First-principles data

Calculations on orthorhombic Sc2PbS4 (space group Pnma) ((001)-plane biaxial strain: -1.2%) with PBEsol yield a ΔE vs. the undeformed cell of 2.511 meV/atom and an average in-plane normal stress (+ tensile, − compressive) of -1.556 GPa. With SevenNet-0 (machine-learned potential), we obtain for tetragonal Pb2HfTiO6 (space group I4mm) an atomic volume of 13.7 Å^3/atom. Calculations on orthorhombic Hf3ZrO8 (space group Pmm2) (+0.5% uniaxial deformation along [001]) with LDA yield a m_e* of 0.91 m₀. Calculations on Ba2CrVS6 (space group P-3m1) with WC (remark: doubtful: it includes the strain energy of another functional's geometry) yield an enthalpy of formation of -1.53 eV atom⁻¹. With MACE-MPA-0 (machine-learned potential), we obtain for Ba2PdO3 (space group Immm) an atomic volume of 18.2 Å^3/atom. In experiments on Ba2PdO3 (Immm), the volume is 17.39 Å³/atom (diffraction). With PBE, we obtain for zinc-blende SiGe a bulk modulus of 74 GPa. With r2SCAN, we obtain for NaLiNb2O6 (space group R3) a m_h* (harmonic average over directions) of 2.479 m₀. With MACE-MPA-0 (machine-learned potential), we obtain for Ni7Al2Pb2 (space group P-6m2) an arithmetic mean of the Voigt and Reuss shear moduli of 27.83 GPa, a Young's modulus E in the Hill approximation of 77.75 GPa, a C11 of 190.2 GPa, a C12 of 129.5 GPa, a C13 of 74.85 GPa and a C33 of 199.7 GPa. With HSEsol, we obtain for cubic cesium lead tribromide a theoretical direct band gap of 2.373 eV. With GFN1-xTB (tight binding), we obtain for monoclinic zirconium trisulfide (space group P21/m) ((001)-plane biaxial strain: -2%) (remark: doubtful: it relaxed to a cell whose proportions differ from the given one's by over 8%; without LO-TO splitting) a maximum zone-center phonon frequency (no LO-TO splitting) of 456 1/cm. Measurements on unstrained ZrS3 (monoclinic ZrS3 type, P21/m) find a highest zone-centre phonon of 527 cm⁻¹ (Raman spectroscopy). With r2SCAN+rVV10, we obtain for Ge2VSbSe5 (space group P3m1) a net magnetization of 0.23 μ_B/atom. Calculations on tetragonal iron (space group I4/mmm) ((001)-plane biaxial strain: +1%) with PBE yield a cell parameter a of 2.443 Å, a c-axis lattice parameter of 3.651 Å, a mass density of 8.512 g/cm³, a mean distance to the closest neighbouring atom of 2.443 Å, a shortest Fe nearest-neighbour distance of 2.443 Å and a maximum first-shell bond length around iron of 2.513 Å. When unstrained Fe (α, Im-3m) is measured, the density is 7.87 g/cm³. Calculations on Sr2HfPbO6 (space group Pmm2) with MACE-MPA-0 (machine-learned potential) (remark: without LO-TO splitting) yield a maximum zone-center phonon frequency (no LO-TO splitting) of 695 1/cm. With PBE+D3, we obtain for CaIn2Si2 (space group P4mm) (+1% biaxial strain in the (001) plane) a ΔE vs. the undeformed cell of 1.613 meV/atom and an average in-plane normal stress (+ tensile, − compressive) of 0.943 GPa. Calculations on orthorhombic LiSb2 (space group Cmcm) with PBEsol yield an atomic volume of 23.6 Å^3/atom. Calculations on hexagonal tantalum phosphide (space group P63/mmc) with revPBE yield a theoretical energy gap of 0.00 eV. In experiments on TaP (I41md), the band gap is 0 eV (metallic, no gap). With r2SCAN, we obtain for β-manganese pyrovanadate a net magnetization of 0.91 μ_B/atom. With GW (G₀W₀@PBE), we obtain for trigonal CsAu3O2 (space group P-3m1) a theoretical energy gap of 3.30 eV. Calculations on trigonal AlBP2 (space group P-3m1) with PET-OMAD-S (machine-learned potential) (remark: doubtful: it includes the strain energy of another functional's geometry) yield an enthalpy of formation of 0.06 eV atom⁻¹. Calculations on monoclinic Zn2PbAs (space group Pm) with revPBE yield an atomic volume of 22.6 Å^3/atom. With PBEsol, we obtain for orthorhombic HfZr2TiO8 (space group C222) (+1.6% uniaxial deformation along [001]) a lowest zone-center optical phonon frequency (negative if imaginary) of 95.90 1/cm. With PBE, we obtain for trigonal WVSe2Te2 (space group P3m1) a N(E) within ~0.4 eV of E_F of 0.302 states/eV per atom, a spin polarisation near the Fermi level of -23.92 % and a largest atomic spin magnetic moment of 1.222 Bohr magnetons. Calculations on monoclinic IrAl7 (space group C2/m) (at 3 GPa) with PBEsol yield a cell parameter a of 9.573 Å, a lattice constant b of 5.515 Å, a c-axis lattice parameter of 4.748 Å, a mass density of 5.355 g/cm³, a mean distance to the closest neighbouring atom of 2.698 Å and a mean bond length between the Ir site and its 12 nearest neighbours of 2.738 Å. Calculations on cubic MgHgIn4S8 (space group F-43m) (+4.5% equibiaxial strain in (110), other strain components zero) with r2SCAN yield a m_h* (harmonic average over directions) of 1.052 m₀, a ΔE vs. the undeformed cell of 43.98 meV/atom and an average in-plane normal stress (+ tensile, − compressive) of 6.081 GPa.